First-principles data

DFT-r2SCAN run on SnGe2S4Te2 [Cm, No. 8] (remark: doubtful: it includes the strain energy of another functional's geometry) finished: heat of formation = -0.17 eV per atom
PET-OMat-S (machine-learned potential) run on In6NSb5 [Pmmm, No. 47] finished: heat of formation = 0.28 eV per atom
RPA@r2SCAN run on B4N3Sb [Amm2, No. 38] finished: heat of formation = -0.09 eV per atom
HSE06+D3(BJ) run on SnTaHfS6 [Cm, No. 8] (remark: doubtful: it includes the strain energy of another functional's geometry) finished: heat of formation = -1.16 eV per atom
MACE-MPA-0 (machine-learned potential) run on CoPd4Ni2Fe [P4mm] finished: heat of formation = 0.02 eV per atom
LAK run on Pt3PdGe8 [Pm-3m, No. 221] (remark: doubtful: it includes the strain energy of another functional's geometry) finished: heat of formation = -0.17 eV per atom
rVV10 run on 1T-TaS2 finished: heat of formation = -1.14 eV per atom; vs observed: TaS2 (P63/mmc): formation enthalpy -1.223 eV/atom (powder, Kubaschewski's thermochemical tables)
DFT-HSE06 run on WPt6Zn [P4/mmm] (remark: doubtful: it includes the strain energy of another functional's geometry) finished: heat of formation = -0.43 eV per atom
rev-vdW-DF2 run on Ta2GaCl6 [C2/m] finished: heat of formation = -1.19 eV per atom
DFT-PBEsol run on Ni4Te3SO4 [I4mm, No. 107], in the ferromagnetic phase finished: heat of formation = -0.38 eV per atom
TM run on Cd2Hg2SeTe3 [Ima2] (remark: doubtful: it includes the strain energy of another functional's geometry) finished: heat of formation = -0.21 eV per atom
WC run on WTiK2N4 [I-4, No. 82] finished: heat of formation = -1.14 eV per atom